With MACE-MPA-0 (machine-learned potential), we obtain for Ti2TaWMo2Co2 (space group Pmm2) (1 + 1 superlattice) an enthalpy of formation of 0.0 eV per atom.
With GGA-PBEsol, we obtain for ordered MnCoPtAl0.5Ga0.5 (space group Pmn2_1, #31) (2:2 superlattice) a magnetic moment per atom of 1.3 Bohr magnetons per atom.
Calculations on ZrSnO4 (space group Pmmn, #59) (2:2 superlattice) with PBEsol+SOC yield a theoretical band gap Eg of 2.0 eV.
Calculations on Nb6TlIn (space group Pm-3, #200) (1:1 superlattice) with r2SCAN meta-GGA yield a volume of 19 Å3/atom.
With r2SCAN+rVV10, we obtain for a two-dimensional crystal of GeSb2Se4 (remark: doubtful) an IP of 5.8 eV.
Calculations on CuPtAl3 (space group P2/m, #10) (1:1 superlattice) with r2SCAN meta-GGA yield a mean interatomic distance between copper and its 11 nearest neighbouring atoms of 2.647 Å and a mean interatomic distance between platinum and its 11 nearest neighbouring atoms of 2.663 Å.
Calculations on Ni4Au (space group Immm, #71) with GGA-PBEsol yield a magnetic moment per atom of 0.4 Bohr magnetons per atom.
Calculations on Rh2PtTi2Al2 (space group P21/m) (2 + 2 superlattice) with PET-OMat-S (machine-learned potential) yield an enthalpy of formation of -0.8 eV per atom.
Calculations on CoMoAs2 (space group P63/mmc) with MACE-MPA-0 (machine-learned potential) yield an enthalpy of formation of -0.3 eV per atom.
With PET-OMat-S (machine-learned potential), we obtain for ScCu2Ag2Sn (space group P-4m2, #115) (2:2 superlattice) (remark: doubtful: it relaxed to a cell whose proportions differ from the given one's by over 8%) an isotropic shear modulus μ (Hill approximation) of 13.90 GPa, a modulus of elasticity (Hill average) of 39.65 GPa, a polycrystalline Poisson's ratio ν (Hill average) of 0.426, a polycrystalline longitudinal elastic wave velocity vl of 3.676 km/s, an aggregate shear-wave velocity VS of 1.321 km/s and a Debye temperature from elastic constants of 171.8 K.
With GGA-PBEsol, we obtain for TiPtGeSi (space group Pm, #6) a volume of 15 Å3/atom.
Calculations on TiGeO4 (space group Cmmm, #65) (1:1 superlattice) with r2SCAN meta-GGA (remark: doubtful: two programs disagree under PBEsol) yield an optical constant n at 589 nm of 2.474 and an extinction coefficient k at 193 nm of 0.918.
With HISS, we obtain for a sheet of Mg2Ga2S5 (two layers, parallel, S over Ga) a theoretical band gap Eg of 3.0 eV.
Calculations on ordered Cs0.5Rb0.5Mg0.5Cd0.5Sb (space group Pmm2, #25) (1:1 superlattice) with r2SCAN meta-GGA yield a mean interatomic distance between cadmium and its 4 nearest neighbouring atoms of 2.961 Å.
With GGA-PBEsol, we obtain for NaSmTe2 (space group R-3m, #166) a magnetic moment per atom of 1.3 Bohr magnetons per atom.
With PET-MAD-S 1.6 (machine-learned potential), we obtain for LaYAs2Te2 (space group Pmc2_1, #26) (1:1 superlattice) a Debye temperature from elastic constants of 245.4 K.
Calculations on YbPdSb (space group F-43m) with r2SCAN meta-GGA yield a compression modulus of 83 GPa.
With HSE06 hybrid DFT, we obtain for ordered MgS0.5Te0.5 (space group I-42d, #122) an enthalpy of formation of -1.3 eV per atom.
With v2-sregTM, we obtain for TiCo2Si (space group Fm-3m, #225) a density of states within about 0.4 eV of the Fermi energy of 0.254 states/eV per atom, a spin polarisation near the Fermi level of 91.50 % and a highest spin moment of any atom of 1.047 Bohr magnetons.
With PBEsol+DMFT, we obtain for V2Ru3Ir3 (space group R-3m, #166) (2:2 superlattice) a largest paramagnetic-state d-shell local moment at long times of 0.148 Bohr magnetons, a maximum equal-time d-shell moment of 1.829 Bohr magnetons and a mass enhancement factor of 1.154.
With PBEsol+DMFT, we obtain for MoMnCoGa (space group F-43m) a theoretical band gap Eg of 0.0 eV.
Calculations on Pd2Pt2CoNi (space group P4mm, #99) (1:1 superlattice) with PET-OMat-S (machine-learned potential) yield an isotropic shear modulus μ (Hill approximation) of 75.47 GPa, a modulus of elasticity (Hill average) of 198.9 GPa, an ω_max(Γ) of the simulation cell of 239.0 cm⁻¹, a polycrystalline Poisson's ratio ν (Hill average) of 0.318, a polycrystalline longitudinal elastic wave velocity vl of 4.456 km/s and an aggregate shear-wave velocity VS of 2.302 km/s.
With r2SCAN meta-GGA, we obtain for FeB-type titanium monosilicide (space group Pnma, #62) a unit-cell edge length a of 6.509 Å, a b lattice parameter of 3.636 Å, a unit-cell edge length c of 4.993 Å, a calculated density of 4.270 g/cm^3, a mean NN distance of 2.477 Å and a mean interatomic distance between silicon and its 9 nearest neighbouring atoms of 2.569 Å. Measurements on TiSi (Pnma) find a = 6.55, b = 3.64, c = 4.99 Å (published cell of synthetic TiSi, on the paper's own axes) and a density of 4.34 g/cm³ (FeB type).
With r2SCAN meta-GGA, we obtain for Zr2CN (space group P4/mmm, #123) (1:1 superlattice) a density of states within about 0.4 eV of the Fermi energy of 0.242 states/eV per atom, an isotropic shear modulus μ (Hill approximation) of 185.5 GPa, a modulus of elasticity (Hill average) of 445.7 GPa, a polycrystalline Poisson's ratio ν (Hill average) of 0.201, a polycrystalline longitudinal elastic wave velocity vl of 8.486 km/s and an aggregate shear-wave velocity VS of 5.191 km/s.